Simulation summary

* cesium sodium gallium fluoride Cs2NaGaF6 in #12: r2SCAN formation energy -2.98 eV per atom
* TlCaCl3 in Cmcm: DD-RSH-CAM with spin-orbit coupling calculated band gap 6.01 eV
* chromium molybdenum oxide CrMoO4 in #12: PBE formation energy -1.97 eV per atom
* manganese chromium oxide MnCr5O16 in #14: r²SCAN+U (remark: the magnetic order is undecided) largest atomic moment 2.54 μB, magnetisation 0.04 T, lead of parallel spins over the best other order -5 meV per magnetic atom
* cesium silver zirconium fluoride Cs2Ag3ZrF12 in #166: r2SCAN largest atomic moment 0.53 μB, magnetisation 0.03 T, lead of parallel spins over the best other order -88 meV per magnetic atom
* Cl1 Fe1 H1 O1 in #26: PBE largest atomic moment 3.37 μB, magnetisation 0.00 T, lead of parallel spins over the best other order -7 meV per magnetic atom
* H2 Mg3 O10 S2 in #12: HSE06 net magnetic moment 0.00 μB per atom
* UCuPO in P4/nmm: r²SCAN+rVV10 largest atomic moment 1.75 μB, magnetisation 0.00 T, lead of parallel spins over the best other order -187 meV per magnetic atom [expt.: ordered moment 2.42 μB (for U, 2 K, neutron powder diffraction)]